DFT results

| compound | symmetry | system | method | result | measured |
|---|---|---|---|---|---|
| barium aluminum niobate | Fm-3m, no. 225 | uniaxial [111] strain of +2.4% | DFT-r2SCAN | lattice constant a 8.017 Å; density 6.326 g/cm³; mean distance to the nearest neighbour 2.155 Å; shortest distance from Al to its first shell of neighbours 1.988 Å; longest distance from Al to its first shell of neighbours 1.988 Å; mean transverse strain -0.433 % | - |
| NbW3 | Immm | at 6 GPa | DFT-r2SCAN | lattice constant a 3.172 Å; lattice constant b 4.490 Å; lattice constant c 8.990 Å; density 16.72 g/cm³; mean distance to the nearest neighbour 2.736 Å; shortest distance from W to its first shell of neighbours 2.732 Å | - |
| wolframite-type scandium orthoniobate | P2/c, no. 13 | - | DFT-r2SCAN | lattice constant a 4.828 Å; lattice constant b 5.694 Å; lattice constant c 5.101 Å; density 4.781 g/cm³; mean distance to the nearest neighbour 1.944 Å; β of the conventional cell 91.13 ° | - |
| Li2SnGeS4 | Cm, no. 8 | - | DFT-HSE06 | lattice constant a 8.317 Å; lattice constant b 9.172 Å; lattice constant c 5.951 Å; density 3.202 g/cm³; mean distance to the nearest neighbour 2.336 Å; β of the conventional cell 130.4 ° | - |
| V6Mo3MnCr2 | Cmmm, no. 65 | uniaxial [010] strain of +2.4% | DFT-r2SCAN | lattice constant a 4.135 Å; lattice constant b 12.91 Å; lattice constant c 5.950 Å; density 7.865 g/cm³; mean distance to the nearest neighbour 2.527 Å; shortest distance from Mn to its first shell of neighbours 2.506 Å | - |
| ordered GaAs0.25Sb0.75 | I-42m, no. 121 | - | DFT-PBEsol | lattice constant a 6.005 Å; lattice constant c 11.99 Å; density 5.524 g/cm³; mean distance to the nearest neighbour 2.540 Å | - |
| spinel Ge2SiN4 | - | - | DFT-r2SCAN | lattice constant a 8.056 Å; density 5.827 g/cm³; mean distance to the nearest neighbour 1.849 Å; shortest distance from Ge to its first shell of neighbours 1.985 Å; longest distance from Ge to its first shell of neighbours 1.985 Å | - |
| dibismuth tritelluride | Cm, no. 8 | - | r2SCAN+D3(BJ) | lattice constant a 7.568 Å; lattice constant b 4.374 Å; lattice constant c 10.98 Å; density 7.517 g/cm³; mean distance to the nearest neighbour 3.094 Å; mean distance from Bi to its 6 nearest neighbours 3.163 Å | Bi2Te3 (R-3m): density = 7.73 g/cm³ (298 K) |
| Bi3AlSe6 | R3m, no. 160 | - | r2SCAN+D3(BJ) | lattice constant a 4.002 Å; lattice constant c 58.38 Å; density 6.939 g/cm³; mean distance to the nearest neighbour 2.788 Å | - |
| TiNiCuAl | F-43m | at 8 GPa | DFT-r2SCAN | lattice constant a 5.823 Å; density 6.631 g/cm³; mean distance to the nearest neighbour 2.521 Å; shortest distance from Ti to its first shell of neighbours 2.521 Å; longest distance from Ti to its first shell of neighbours 2.521 Å; change in volume -4.306 % | - |
| SrLa2SnO6 | R3 | at 4 GPa | DFT-r2SCAN | lattice constant a 5.986 Å; density 6.378 g/cm³; mean distance to the nearest neighbour 2.156 Å; mean distance from the La site to its 6 nearest neighbours 2.483 Å | - |
| ordered Ga0.75Al0.25Sb | P-43m, no. 215 | pressure: 4 GPa | DFT-r2SCAN | lattice constant a 6.017 Å; density 5.512 g/cm³; mean distance to the nearest neighbour 2.604 Å; shortest distance from Al to its first shell of neighbours 2.613 Å; longest distance from Al to its first shell of neighbours 2.613 Å; change in volume -6.236 % | - |
| HfCoNiSi3 | R3m, no. 160 | (0001) in-plane biaxial strain of -0.5% | DFT-r2SCAN | lattice constant a 3.845 Å; lattice constant c 20.18 Å; density 7.337 g/cm³; mean distance to the nearest neighbour 2.342 Å; shortest distance from Co to its first shell of neighbours 2.334 Å; longest distance from Co to its first shell of neighbours 2.562 Å | - |
| TaGa | P21/m | - | DFT-r2SCAN | lattice constant a 3.502 Å; lattice constant b 3.735 Å; lattice constant c 5.247 Å; density 12.87 g/cm³; mean distance to the nearest neighbour 2.517 Å; mean distance from Ta to its 11 nearest neighbours 2.885 Å | - |
| AlB4N5 | I-4m2, no. 119 | pressure: 7.5 GPa | DFT-r2SCAN | lattice constant a 2.625 Å; lattice constant c 19.02 Å; density 3.554 g/cm³; mean distance to the nearest neighbour 1.601 Å; shortest distance from N to its first shell of neighbours 1.577 Å; longest distance from N to its first shell of neighbours 1.586 Å | - |
| dimagnesium silicate | Cmc2_1, no. 36 | (001) in-plane biaxial strain of -1.2% | DFT-r2SCAN | lattice constant a 2.731 Å; lattice constant b 9.264 Å; lattice constant c 9.429 Å; density 3.917 g/cm³; mean distance to the nearest neighbour 1.841 Å; shortest distance from Mg to its first shell of neighbours 1.988 Å | unstrained Mg2SiO4 (forsterite, Pnma): density = 3.222 g/cm³ |
| carbon ditelluride | Pa-3, no. 205 | pressure: 6 GPa | r2SCAN+D3(BJ) | lattice constant a 6.798 Å; density 5.650 g/cm³; mean distance to the nearest neighbour 1.901 Å; shortest distance from Te to its first shell of neighbours 1.901 Å; longest distance from Te to its first shell of neighbours 1.901 Å; change in volume -27.36 % | - |
| Na3Sr3P2Sb | P-62m, no. 189 | - | DFT-r2SCAN | lattice constant a 7.833 Å; lattice constant c 4.626 Å; density 3.482 g/cm³; mean distance to the nearest neighbour 3.082 Å | - |
| PdNiGe | P4/nmm, no. 129 | uniaxial [001] strain of +0.5% | DFT-r2SCAN | lattice constant a 3.603 Å; lattice constant c 6.245 Å; density 9.738 g/cm³; mean distance to the nearest neighbour 2.396 Å; shortest distance from Ni to its first shell of neighbours 2.360 Å; longest distance from Ni to its first shell of neighbours 2.548 Å | unstrained PdNiGe (PbFCl type, P4/nmm): a = 3.595, c = 6.272 Å (X-ray diffraction), density = 9.74 g/cm³ (X-ray density, X-ray diffraction) |
| silicon monoselenide | Cmc2_1, no. 36 | - | r2SCAN+D3(BJ) | lattice constant a 3.501 Å; lattice constant b 14.05 Å; lattice constant c 3.962 Å; density 3.648 g/cm³; mean distance to the nearest neighbour 2.298 Å; mean distance from Si to its 4 nearest neighbours 2.329 Å | - |
| AlBN2 | Pm | +3.6% biaxial strain in the (100) plane | r2SCAN+rVV10 | lattice constant a 3.131 Å; lattice constant b 2.882 Å; lattice constant c 4.587 Å; density 2.768 g/cm³; mean distance to the nearest neighbour 1.541 Å; shortest distance from B to its first shell of neighbours 1.364 Å | - |
| SrInAlGe2 | P3m1, no. 156 | - | DFT-PBEsol | lattice constant a 4.357 Å; lattice constant c 7.425 Å; density 5.097 g/cm³; mean distance to the nearest neighbour 2.746 Å | - |
| ordered Ga0.25Al0.75N | Pm, no. 6 | - | DFT-r2SCAN | lattice constant a 5.038 Å; lattice constant b 3.125 Å; lattice constant c 5.411 Å; density 4.029 g/cm³; mean distance to the nearest neighbour 1.893 Å; β of the conventional cell 90.05 ° | - |
| Se | C2/m | at 2 GPa | r2SCAN+D3(BJ) | lattice constant a 11.04 Å; lattice constant b 7.640 Å; lattice constant c 5.429 Å; density 5.030 g/cm³; mean distance to the nearest neighbour 2.154 Å; shortest distance from Se to its first shell of neighbours 2.152 Å | Se (phase not stated) at ambient pressure: density = 4.79 g/cm³ (one of several solid forms) |
| tin dibromide | C2/m, no. 12 | pressure: 4 GPa | r2SCAN+rVV10 | lattice constant a 12.32 Å; lattice constant b 4.200 Å; lattice constant c 9.580 Å; density 5.600 g/cm³; mean distance to the nearest neighbour 2.848 Å; shortest distance from Sn to its first shell of neighbours 2.791 Å | SnBr2 (Pnma) at ambient pressure: density = 4.923 g/cm³ |
| Ca6S5 | C2/m, no. 12 | - | DFT-r2SCAN | lattice constant a 6.955 Å; lattice constant b 12.05 Å; lattice constant c 6.956 Å; density 2.423 g/cm³; mean distance to the nearest neighbour 2.840 Å; β of the conventional cell 109.5 ° | - |
| V4AuSnC2 | P-6m2, no. 187 | - | DFT-r2SCAN | lattice constant a 3.018 Å; lattice constant c 13.04 Å; density 8.774 g/cm³; mean distance to the nearest neighbour 2.224 Å | - |
| hcp nickel | - | - | DFT-r2SCAN | lattice constant a 2.443 Å; lattice constant c 4.077 Å; density 9.251 g/cm³; mean distance to the nearest neighbour 2.443 Å; shortest distance from Ni to its first shell of neighbours 2.443 Å; longest distance from Ni to its first shell of neighbours 2.479 Å | a = 2.5, c = 4.09 Å (α, hcp); Ni (fcc, Fm-3m): density = 8.908 g/cm³ |
| Mg2PbSnS4 | P2/m, no. 10 | - | DFT-r2SCAN | lattice constant a 6.767 Å; lattice constant b 3.908 Å; lattice constant c 6.940 Å; density 4.809 g/cm³; mean distance to the nearest neighbour 2.722 Å; β of the conventional cell 109.0 ° | - |
| Nb3Mo3PtAl | Pmm2, no. 25 | - | DFT-PBEsol | lattice constant a 5.010 Å; lattice constant b 5.046 Å; lattice constant c 5.048 Å; density 10.26 g/cm³; mean distance to the nearest neighbour 2.573 Å | - |
| MgCu2SiS4 | Pmn21 | - | DFT-r2SCAN | lattice constant a 7.543 Å; lattice constant b 6.406 Å; lattice constant c 6.170 Å; density 3.428 g/cm³; mean distance to the nearest neighbour 2.215 Å; shortest distance from Cu to its first shell of neighbours 2.286 Å | a = 7.563, b = 6.448, c = 6.179 Å (single crystal, single-crystal X-ray diffraction, on the paper's own axes), density = 3.392 g/cm³ (orthorhombic, from X-ray cell) |
| Ag2InSnSb2 | R3m, no. 160 | uniaxial [0001] strain of -0.75% | DFT-r2SCAN | lattice constant a 4.982 Å; lattice constant c 21.50 Å; density 7.469 g/cm³; mean distance to the nearest neighbour 2.844 Å; shortest distance from Ag to its first shell of neighbours 2.829 Å; longest distance from Ag to its first shell of neighbours 2.999 Å | - |